{"compound": "hafnia(001)", "space_group": "Pbca", "system": "15.3 Å film", "method": "PBE", "calculated min. direct gap [eV]": 3.784, "observed": "bulk HfO2 (monoclinic, P21/c): smallest direct gap = 5.61 eV (powder, 300 K, diffuse reflectance)"}
{"compound": "lithium gallium sulfide(100)", "space_group": "Pmn21", "system": "9.5 Å film", "method": "HSE06@PBE", "calculated min. direct gap [eV]": 3.651, "observed": "bulk LiGaS2 (Pna21): band gap = 4.15 eV"}
{"compound": "ordered Sn0.5Si0.5O2(010)", "space_group": "Cmmm", "system": "16.1 Å film", "method": "PBEsol", "calculated min. direct gap [eV]": 1.548}
{"compound": "Ge1 O3 Ti1", "space_group": "R-3", "system": "2D sheet, 2 layers", "method": "vdW-DF-cx", "calculated min. direct gap [eV]": 1.819}
{"compound": "HfSnS4", "space_group": "C2/m", "system": "sheet, 3 layers", "method": "LDA", "remark": "doubtful: the gap is so narrow that the bands may be crossed or inverted", "calculated min. direct gap [eV]": 0.728}
{"compound": "rock-salt lithium iodide(001)", "system": "14.8 Å film", "method": "LDA", "calculated min. direct gap [eV]": 4.173, "observed": "bulk LiI (rock salt, Fm-3m): band gap = 6.1 eV (mostly low-temperature values)"}
{"compound": "bct C", "space_group": "I4/mmm", "system": "(101) surface, 10.8 Å film, hydrogen-capped", "method": "HSE06", "calculated min. direct gap [eV]": 3.697, "observed": "bulk C (diamond, Fd-3m): smallest direct gap = 7.12 eV (single crystal, 133 K, reflectance)"}
{"compound": "gallium(II) sulfide", "space_group": "R3m", "method": "PBE0@PBE", "calculated min. direct gap [eV]": 3.035, "observed": "GaS (phase not stated): smallest direct gap = 3.05 eV (single crystal, 77 K)"}
{"compound": "ZrO2", "space_group": "Pca21", "method": "HSE06", "calculated min. direct gap [eV]": 5.612, "observed": "ZrO2 (monoclinic, P21/c): smallest direct gap = 5.3 eV (electron energy loss spectroscopy)"}
{"compound": "chalcopyrite copper gallium selenide(110)", "system": "6.0 Å film", "method": "HSE06", "calculated min. direct gap [eV]": 1.940, "observed": "bulk CuGaSe2 (chalcopyrite, I-42d): band gap = 1.7 eV (298 K)"}
{"compound": "WMoS4", "space_group": "C2/m", "method": "PBE", "calculated min. direct gap [eV]": 1.567, "observed": "Mo0.5W0.5S2 (alloy, P63/mmc): smallest direct gap = 1.86 eV (300 K, A exciton transition energy, exciton binding not added)"}
{"compound": "K1 O2 Sb1(001)", "space_group": "C2/c", "system": "9.2 Å film", "method": "HSE06", "calculated min. direct gap [eV]": 3.026}
{"compound": "chalcopyrite-type zinc tin phosphide", "method": "HSE06@PBE", "calculated min. direct gap [eV]": 1.680, "observed": "band gap = 1.66 eV (298 K, direct)"}
{"compound": "ordered Hg0.4Zn0.6S", "system": "(11-20)-cut slab, about 8 Å thick (on the ordered crystal's own axes), with Te for the outermost S", "method": "PBE0@PBE", "calculated min. direct gap [eV]": 3.076}
{"compound": "BiSbSeTe2", "space_group": "Pm", "method": "PBE+D3(BJ)", "remark": "doubtful: the gap is so narrow that the bands may be crossed or inverted", "calculated min. direct gap [eV]": 0.123}
{"compound": "S1 Se1 Zr1", "space_group": "P-3m1", "system": "2D sheet, 2 layers", "method": "PBE", "calculated min. direct gap [eV]": 0.980}
{"compound": "LiBiCl4", "space_group": "C2/m", "system": "sheet, 1 layer", "method": "PBE+D3(BJ)", "calculated min. direct gap [eV]": 3.193}
{"compound": "BiTeI", "space_group": "P3m1", "system": "sheet, 2 layers", "method": "PBE+D3(BJ)", "calculated min. direct gap [eV]": 1.378, "observed": "bulk BiTeI (P-3m1): band gap = 0.38 eV"}
{"compound": "Cd2 Mg1 Te3(010)", "space_group": "Imm2", "system": "20.6 Å film", "method": "PBEsol", "calculated min. direct gap [eV]": 1.458}
{"compound": "ZrS2", "space_group": "P21/c", "system": "(010) surface, 9.5 Å film", "method": "PBE0@PBE", "calculated min. direct gap [eV]": 2.782}
{"compound": "LuTlPI", "space_group": "R3m", "method": "PBEsol", "calculated min. direct gap [eV]": 2.281}
{"compound": "ordered NbAs0.5P0.5(010)", "space_group": "Imm2", "system": "3.4 Å film", "method": "WC+SOC", "remark": "doubtful: the gap is so narrow that the bands may be crossed or inverted", "calculated min. direct gap [eV]": 0.062}
{"compound": "aluminium tantalate(001)", "space_group": "C2/m", "system": "6.2 Å film", "method": "PBE0@PBE", "calculated min. direct gap [eV]": 7.016}
{"compound": "Al6 As5 P1(10-10)", "space_group": "P31m", "system": "6.0 Å film", "method": "PBE", "calculated min. direct gap [eV]": 1.351}